Computed values

| Formula | Space group | System | Theory | Remark | Result | experiment |
|---|---|---|---|---|---|---|
| SnGeSi4 | Cm | - | DFT (PBE) | - | DOS near E_F (about ±0.4 eV) 0.041 states/eV per atom | - |
| Sr3CrN3 | P63/m | Cu at the Cr position, 1 in 4 | r2SCAN meta-GGA | - | DOS near E_F (about ±0.4 eV) 0.205 states/eV per atom; spin polarization near the Fermi level 10.09 %; total magnetization of the cell 1.022 μB; highest spin magnetic moment among all atomic sites 0.073 μB | - |
| TiPtSe4 | P-3m1 | neutral Se vacancy (site 2 of 4), 36-atom cell | DFT (PBE) | - | DOS near E_F (about ±0.4 eV) 0.329 states/eV per atom | - |
| SnPbSi2Ge4 | Fmm2 | - | DFT (PBEsol) | - | DOS near E_F (about ±0.4 eV) 0.080 states/eV per atom; enthalpy of mixing ΔH_mix from the Pmm2 end members SnSiGe2 and PbSiGe2 0.986 meV atom⁻¹ | - |
| NbMo3S8 | Imm2 | - | PBE+D3(BJ) | doubtful | DOS near E_F (about ±0.4 eV) 0.241 states/eV per atom | - |
| HfZrS2Te2 | P3m1 | - | DFT (PBE) | - | DOS near E_F (about ±0.4 eV) 0.224 states/eV per atom | - |
| fcc cobalt monohydride | - | - | DFT (PBEsol) | - | DOS near E_F (about ±0.4 eV) 0.677 states/eV per atom; spin polarization near the Fermi level -55.74 %; highest spin magnetic moment among all atomic sites 1.201 μB | ordered moment = 1.3 μB (powder, for Co) |
| Pd4GeSi3 | Pm | Sb at the Si position (site 2 of 3), under -3% of biaxial strain in the (010) plane (on the ordered crystal's own axes), 16.7% Sb | revPBE | - | DOS near E_F (about ±0.4 eV) 0.299 states/eV per atom | - |
| Co3Pt2Ni3 | Pmmm | - | DFT-LDA | - | DOS near E_F (about ±0.4 eV) 1.354 states/eV per atom; spin polarization near the Fermi level -51.70 %; highest spin magnetic moment among all atomic sites 1.741 μB | - |
| YNbSe4 | P-6m2 | neutral Nb vacancy, 24-atom cell | PBE+D3(BJ) | - | DOS near E_F (about ±0.4 eV) 0.756 states/eV per atom | - |
| Zr2CN | P4/mmm | - | DFT (PBE) | - | DOS near E_F (about ±0.4 eV) 0.253 states/eV per atom; enthalpy of mixing ΔH_mix from the Fm-3m end members ZrN and ZrC -46.35 meV atom⁻¹ | - |
| NiAs-type chromium(II) telluride | - | I at the Te position, 16.7% I | r2SCAN meta-GGA | - | DOS near E_F (about ±0.4 eV) 0.437 states/eV per atom; spin polarization near the Fermi level 66.19 %; total magnetization of the cell 24.62 μB; highest spin magnetic moment among all atomic sites 3.592 μB | - |
| Ba2SrHg3 | P-3m1 | - | DFT-LDA | - | DOS near E_F (about ±0.4 eV) 0.698 states/eV per atom | - |
| Si5C3Ge2 | I-4m2 | - | PBE+D3(BJ) | - | DOS near E_F (about ±0.4 eV) 0.208 states/eV per atom | - |
| HfTa2TiO8 | Cmm2 | - | r2SCAN meta-GGA | - | DOS near E_F (about ±0.4 eV) 0.317 states/eV per atom; spin polarization near the Fermi level 68.17 %; highest spin magnetic moment among all atomic sites 1.048 μB | - |
| fcc copper | - | substitutional Al atom, 1 in 27 | DFT (PBE) | doubtful | DOS near E_F (about ±0.4 eV) 0.336 states/eV per atom | - |
| cuprostibite (dicopper antimonide) | - | Sn at the Sb position, 25% Sn | r2SCAN meta-GGA | - | DOS near E_F (about ±0.4 eV) 0.292 states/eV per atom | - |
| HfZrAs4 | Pmn21 | - | DFT-LDA | - | DOS near E_F (about ±0.4 eV) 0.174 states/eV per atom | - |
| NaLiBa6N2 | P-6m2 | - | PBE+D3(BJ) | - | DOS near E_F (about ±0.4 eV) 0.784 states/eV per atom | - |
| Ga3P2Sb | P3m1 | neutral Cu in an interstitial position, 24-atom cell | PBE+D3 | doubtful | DOS near E_F (about ±0.4 eV) 0.160 states/eV per atom | - |
| TiSe2 (titanium(IV) selenide) | - | Sb at the Ti position in a sheet, under +3% of biaxial strain in its plane, 8.33% Sb | WC | - | DOS near E_F (about ±0.4 eV) 0.257 states/eV per atom | - |
| TlInBi2 | Pmma | Mg at the In position, 25% Mg | DFT (PBE) | - | DOS near E_F (about ±0.4 eV) 0.487 states/eV per atom | - |
| SrCdAl2Sb | P3m1 | - | LAK | - | DOS near E_F (about ±0.4 eV) 0.263 states/eV per atom | - |
| Ta2W3Ge2Si8 | Fmm2 | Ga at the Ge position, 25% Ga | r2SCAN+rVV10 | - | DOS near E_F (about ±0.4 eV) 0.242 states/eV per atom | - |
| Hf3Zr2C5 | R-3m | - | DFT-LDA | - | DOS near E_F (about ±0.4 eV) 0.158 states/eV per atom | - |
| Hf2TiNb3N6 | P3m1 | - | WC | - | DOS near E_F (about ±0.4 eV) 0.325 states/eV per atom | - |
| WNbS2Se2 | P-6m2 | As at the Se position, 12.5% As | GFN1-xTB (tight binding) | - | DOS near E_F (about ±0.4 eV) 0.603 states/eV per atom | - |
| TiSi (titanium monosilicide) | Cmmm | Nb at the Ti position, 1 in 16 | r2SCAN meta-GGA | - | DOS near E_F (about ±0.4 eV) 0.549 states/eV per atom | - |
| TaMo3S4Se4 | P3m1 | - | DFT-LDA | doubtful: the average over energy may be far from the value at the Fermi level itself, and can even change the other way | DOS near E_F (about ±0.4 eV) 0.208 states/eV per atom | - |
| Hf4CN3 | Pm-3m | neutral Hf vacancy (next to 6 N), 32-atom cell | vdW-DF | - | DOS near E_F (about ±0.4 eV) 0.222 states/eV per atom | - |
| HfTeS2 | - | Cl substituting for Te in a sheet, 12.5% Cl | r2SCAN meta-GGA | - | DOS near E_F (about ±0.4 eV) 0.117 states/eV per atom | - |
| TiNbSi4 | Amm2 | neutral Si vacancy (site 3 of 4), 30-atom cell | vdW-DF-cx | - | DOS near E_F (about ±0.4 eV) 0.332 states/eV per atom | - |